First-principles data

monoclinic RbAgI3 in P21/c, No. 14
functional: r²SCAN
enthalpy of formation: -0.81 eV atom⁻¹

hexagonal V2Ni3Si in P63/mmc, No. 194, non-spin-polarized
functional: r²SCAN
calculated band gap E_g: 0.00 eV

NaB2CN in Pmc21
functional: HSE
calculated smallest valence-to-conduction band separation at the same k-point: 1.93 eV

Li2AgCuO4 in P2/c, no spin
functional: r²SCAN
volume: 10.2 Å³/atom

rhombohedral Sc3CNF2 in R3m, No. 160
functional: HSE
calculated smallest valence-to-conduction band separation at the same k-point: 1.57 eV

triclinic Zn2FeWO6 in P1, No. 1
functional: a learned potential
relative energy of the lowest competing CSP structure (this crystal = 0, both MLIP-relaxed): -5 meV/atom

trigonal K2GeTeO6 in P-31c, No. 163
functional: r2SCAN+rVV10
total magnetic moment per atom: 0.00 μB/atom

tetragonal Ta4ReNi4Os in P4mm, No. 99
functional: GGA-PBE
enthalpy of formation: -0.35 eV atom⁻¹

orthorhombic Lu2MgSe4 in Imma, No. 74
functional: HSE
calculated smallest valence-to-conduction band separation at the same k-point: 1.97 eV

CsAu(SeO4)2 in C2/m
functional: r²SCAN
total magnetic moment per atom: 0.00 μB/atom

monoclinic SnIr2Se5 in P2/m, No. 10
functional: HSE
calculated band gap E_g: 1.12 eV

cubic Ba2YPaO6 in Fm-3m, No. 225
functional: HSE
calculated band gap E_g: 5.55 eV

orthorhombic Sc2CF2 in Pmmn, No. 59
functional: r2SCAN+rVV10
total magnetic moment per atom: 0.00 μB/atom

ThIn3 in Pm-3m
functional: r²SCAN
volume: 26.4 Å³/atom
lab value: volume = 30.51 Å³/atom (diffraction)

monoclinic Bi2CoMnO6 in C2/c, No. 15
functional: r²SCAN
maximum local magnetic moment: 2.59 μ_B
spontaneous magnetization: 0.00 T
min(E_non-FM) − E_FM: -2 meV per magnetic atom

cubic LiBa2Rh in Fm-3m, No. 225
functional: r2SCANh
calculated band gap E_g: 0.00 eV